Computed values

crystal, space group, case, experiment, method, remark, result
Sb2Se2Te, R-3m, "+3% biaxial strain in the (0001) plane, other dimensions held", -, HSE06@PBE, -, calculated energy gap 0.57 eV
Pt3TeS2Se3, -, "sheet, -2% biaxial strain in its plane", -, WC, -, calculated minimum direct energy gap 1.333 eV
ordered GaTe0.5Se0.5, #187, -, -, PET-OMAD-S+D3(BJ) (machine-learned potential), -, single-crystal elastic constant C44 13.30 GPa; VRH Poisson's ratio 0.261
Ag2S, #63, +3% strain applied along the [100] axis, unstrained Ag2S (P21/c): density 7.3 g/cm³ (293 to 298 K), GGA-PBEsol, -, unit-cell edge length a 4.791 angstrom; lattice parameter b 6.779 angstrom; unit cell dimension c 7.066 angstrom; mass density 7.173 g cm⁻³; average nearest-neighbor distance 2.431 angstrom; minimum first-shell distance around Ag 2.392 angstrom
orthorhombic SiSe2, #72, "(100) plane strained biaxially by +3%, remaining dimensions unchanged", "unstrained SiSe2 (bulk chain structure of edge-sharing tetrahedra, Ibam): highest zone-centre phonon 515 cm⁻¹ (Raman)", PET-OMat-S+D3(BJ) (machine-learned potential), without LO-TO splitting, highest Γ-point phonon frequency 478 cm-1
WNbCsO6, #74, -, -, GGA-PBEsol, -, average electron effective mass 0.79 m0
AlInSe3, #167, -, -, PBE+D3(BJ), -, calculated energy gap 0.00 eV
rorisite (CaFCl), P4/nmm, +1.2% biaxial strain in the (100) plane, -, revPBE, doubtful, hole effective mass (harmonic mean over directions) 6.170 m0
ordered W0.5Mo0.5Se2, #187, biaxially strained by -1% in the (0001) plane, -, r2SCAN+D3(BJ), -, ε_zz (z normal to the (0001) plane) 0.405 %
MoAg3, #225, -, -, GGA-PBEsol, not the ground state, DOS within ~0.2 eV of E_F 1.142 states/eV per atom; mean Fermi velocity ⟨v_F⟩ 1.728 10⁵ m/s; spin polarization P close to the Fermi level 52.87 %; largest on-site spin moment 0.510 μB
HfSTe, #156, -, -, rVV10, -, unit-cell edge length a 3.830 angstrom; unit cell dimension c 6.369 angstrom; mass density 6.939 g cm⁻³; average nearest-neighbor distance 2.686 angstrom
ordered AlP0.5As0.5, #160, +0.5% strain applied along the [0001] axis, -, MACE-MPA-0 (machine-learned potential), -, strain energy E_s 0.228 meV per atom; tension-positive uniaxial stress 0.667 GPa